Calculations on lithium orthotantalate (space group C2/m) with HISS+SOC yield a computed smallest direct gap of 5.199 eV. In experiments on Li3TaO4 (alloy, Fm-3m), the smallest direct gap is 4.95 eV (diffuse reflectance). Calculations on SnGeO4(001) (space group C2/m) (14.8 Å thick) with HSE06 yield a computed smallest direct gap of 4.210 eV. Calculations on Ga2SeS (space group R3m) with PBE0@PBE yield a computed smallest direct gap of 2.729 eV. Calculations on AgBSe2(110) (space group I-42d) (10.0 Å thick) with r2SCAN yield a computed smallest direct gap of 1.945 eV. With HSE06+D3(BJ), we obtain for TeAsCl (space group P63mc) a computed smallest direct gap of 1.648 eV and a hole mass (harmonic mean over directions) of 0.705 m_e. Calculations on BeCdSSe(11-20) (space group P3m1) (9.5 Å thick) with HSE06 yield a computed smallest direct gap of 2.690 eV. With HISS+SOC, we obtain for a (11-20) slab of barium thallium antimonide BaTlSb (space group P63mc) (9.7 Å thick) a computed smallest direct gap of 1.074 eV. Calculations on the barium gold phosphide Ba2AuP (space group R-3m) with HSEsol+SOC yield a computed smallest direct gap of 1.101 eV and a hole mass (harmonic mean over directions) of 1.035 m_e.